Calculated properties

Al1 As1, (111) biaxial strain, ε = -1% / PBEsol+D4 / volume 22.1 Å³ per atom [experimental value: unstrained Al1 As1 (F-43m): volume 22.67 Å³/atom (diffraction)]
WRu2Ni in I4/mmm / PBEsol+DMFT / largest paramagnetic-state d-shell local moment at long times 0.128 Bohr magnetons / largest instantaneous d-shell magnetic moment 1.540 Bohr magnetons / m*/m$_{band}$ 1.264
Ba1 Ca1 Cd1 S3 in Cmcm, no. 63 / HSE06 / calculated E$_{gap}$ 3.28 eV
Cu1 Mo1 Ru5 W1 in Amm2, no. 38 / PBEsol / bulk modulus B 314 GPa
In2 Lu1 N4 Sc1 in P2/m, no. 10 / PBEsol / bulk modulus B 189 GPa
FePd2Cu in P4/mmm, +1.5% uniaxial strain along [001], other dimensions held / r2SCAN (remark: without LO-TO splitting) / highest optical phonon frequency at Γ 244 1/cm
Au1 Ca2 Cu3 in Cm, no. 8 / PET-OMat-S (machine-learned potential) / G$_{Hill}$ 24.32 GPa / E$_{VRH}$ 64.26 GPa / ν$_H$ 0.321 / v$_L$ (polycrystal) 3.740 km s⁻¹ / polycrystalline shear wave velocity 1.919 km s⁻¹ / Debye characteristic temperature from elastic data 237.3 K
InBr2I in P-1, at 2 GPa / HSE06+D3(BJ) (remark: without LO-TO splitting) / highest optical phonon frequency at Γ 258 1/cm
hR24-WB3 in R-3m / HISS+SOC / calculated E$_{gap}$ 0.00 eV
Cu1 Nb2 O1 S5 in P1, no. 1, +3% strain applied along the [010] axis / PBEsol / minimum optical phonon frequency ω$_{min}$ at the Γ point (imaginary modes negative) 75.51 1/cm
ScAg3As2O8 in C2/m, at 2 GPa / r2SCAN / volume 13.1 Å³ per atom
Bi1 Co2 Sb1 Zr2 in P-4m2, no. 115, superlattice period 1 + 1 / vdW-DF2 (remark: doubtful) / average electron effective mass 1.71 mₑ
MnP-type CoAs / PBEsol / calculated E$_{gap}$ 0.00 eV [experimental value: band gap 0 eV (a metal, no gap)]
Zn5S2SeTe2 in R3m / r2SCAN / volume 23.7 Å³ per atom
Ga3 N1 O3 in R-3m, no. 166, fixed Al$_3$NO$_3$ cell / HISS / calculated E$_{gap}$ 5.34 eV
Ni3 Sr2 in P-3m1, no. 164 / HSE06 / bulk modulus B 38 GPa
Hg2 Mg2 S1 Se1 Te2 in Cmm2, no. 35 / PBEsol / average electron effective mass 0.07 mₑ
Zr3S4Te2 in P3m1, -3% biaxial strain in the (0001) plane / rVV10 / minimum optical phonon frequency ω$_{min}$ at the Γ point (imaginary modes negative) 20.70 1/cm
Cd1 Mg2 O4 Zn1 in R-3m, no. 166, +2% strain applied along the [0001] axis / MACE-MPA-0 (machine-learned potential) / volume 10.8 Å³ per atom
Au1 La1 Si1 Zn2 in Imm2, no. 44 / N12-SX / DOS near E$_F$ (about ±0.2 eV) 0.277 states/eV per atom
RbY2InS4 in P-6m2, +1% biaxial strain in the (11-20) plane / PBEsol / minimum optical phonon frequency ω$_{min}$ at the Γ point (imaginary modes negative) 39.67 1/cm / relative permittivity ε$_r$ (electronic contribution, averaged over directions) 6.487 / zero-frequency electronic refractive index (directional average) 2.547
Ca1 H1 N1 Sr1 in R3m, no. 160 / PET-OMAD-S (machine-learned potential) / volume 17.3 Å³ per atom
Al2 F6 Mo1 Na1 in Fm-3m, no. 225 / HSE06 / E$_f$ -2.00 eV/atom
Cu3 O1 S3 Sr1 in Pm, no. 6 / HSE06 / E$_f$ -0.65 eV/atom